perovskite ScVO3; harmonic phonons in HSE06 (with PBEsol+U's Born charges); mean phonon frequency by HSE06 378 cm⁻¹; zero-point energy by HSE06 70.3 meV per atom; lowest phonon among the waves that double the cell (negative if imaginary) by HSE06 75 cm⁻¹; top of the phonon spectrum by HSE06 753 cm⁻¹; root-mean-square displacement of V along one axis at 0 K by HSE06 0.0362 Å; mean force constant of V by HSE06 343 N/m
Ta4Nb4Ru (space group R3, #146); r²SCAN+rVV10; shear modulus 58 GPa; Young's modulus 159 GPa
CuBe2GaTe4 (space group I-42m, #121); HSE06+D3; volume 23.7 Å³/atom
Ni2Mn3O8 (space group C2/m, #12); DFT (PBEsol); mean linear thermal expansion at 300 K in the full quasi-harmonic approximation by PBEsol 7.5 10⁻⁶/K; share of the positive part of the expansion at 300 K that modes with a negative Grüneisen parameter cancel, by PBEsol 1 %
ordered Cd0.25Zn0.75O (space group P3m1, #156); r2SCAN meta-GGA; lattice thermal conductivity in its best direction at 300 K by the Boltzmann equation in r2SCAN 15.33 W/(m K)
ordered GaSb0.5P0.5 (space group I-42d, #122); r²SCAN's bands fitted to HSE06's (with spin-orbit coupling); band gap of the bands used, in HSE06 with spin-orbit coupling 1.53 eV
Ag3Al (space group Fm-3m, #225); r²SCAN, from the Fermi surface; mean plasma frequency 8.92 eV
Sr3Ga8(011) surface (space group Immm, #71); r2SCAN meta-GGA; work function 2.84 eV
Zr5Ge2Bi2 (space group Cmce, #64); r²SCAN+rVV10; volume 21.9 Å³/atom
Ag2BeSnSe4 (space group I-4, #82); r²SCAN+rVV10; net magnetic moment 0.00 μB/atom
La2RuRh4B4 (space group Fmmm), (133) surface; r2SCAN meta-GGA; surface energy 1.91 J/m2
Lu2ZrO5 (space group C2/c, #15); r2SCAN meta-GGA; density 7.90 g/cm³; energy above competing phases 66 meV/atom; cohesive energy 7.33 eV/atom
In8S (space group I4/mmm, #139); r2SCAN meta-GGA; formation energy -0.06 eV/atom
ordered Hg0.5Zn0.5Te(110) surface (space group I-42d, #122); r²SCAN+rVV10; surface energy 0.34 J/m2
ScMn2Pd9 (space group P4/mmm, #123); phonons alone in PBEsol, with the spins held in order, at 300 K; phonon-limited mean free path of electrons at 300 K 11.7 nm; phonon-limited resistivity at 300 K 17.36 μΩ cm
defect chalcopyrite ZnIn2Te4; AMSET without the carriers' screening of phonons (r²SCAN's bands fitted to HSE06's, with spin-orbit coupling); Seebeck coefficient with 10¹⁹ electrons per cm³ at 600 K by AMSET -203 μV/K; rate at which polar phonons scatter electrons in the pure crystal at 600 K 57.5 per ps; share of polar phonons in the pure crystal's scattering of electrons at 600 K 93 %
CuAl2-type Ta2Ni; r2SCAN meta-GGA; volume 15.4 Å³/atom; vs measured: volume 15.69 Å³/atom (diffraction)
ordered Cd0.75Zn0.25S (space group P-43m, #215); r2SCAN meta-GGA; electronic permittivity by r2SCAN 5.49
Y4HfN5 (space group C2/m, #12); r2SCAN meta-GGA; net magnetic moment 0.00 μB/atom
Ba2Zn2ClF7 (space group P21/m); r2SCAN meta-GGA; formation energy -3.27 eV/atom
CaPbTi2O6 (space group Amm2, #38); MPB, on r²SCAN with the gap of HSE06; shortest wavelength at which a waveguide's dispersion is anomalous 597 nm
SrY2O4 (space group Pnma, #62); r2SCAN meta-GGA; bulk modulus 121 GPa
HgSnSe (space group Cmme); r²SCAN+rVV10; redness a* less yellowness b* 0.2
CuAu-ordered CuGaTe2; HSE06 hybrid DFT; formation energy -0.42 eV/atom; vs measured: CuGaTe2 (I-42d): formation enthalpy -168.2 kJ/mol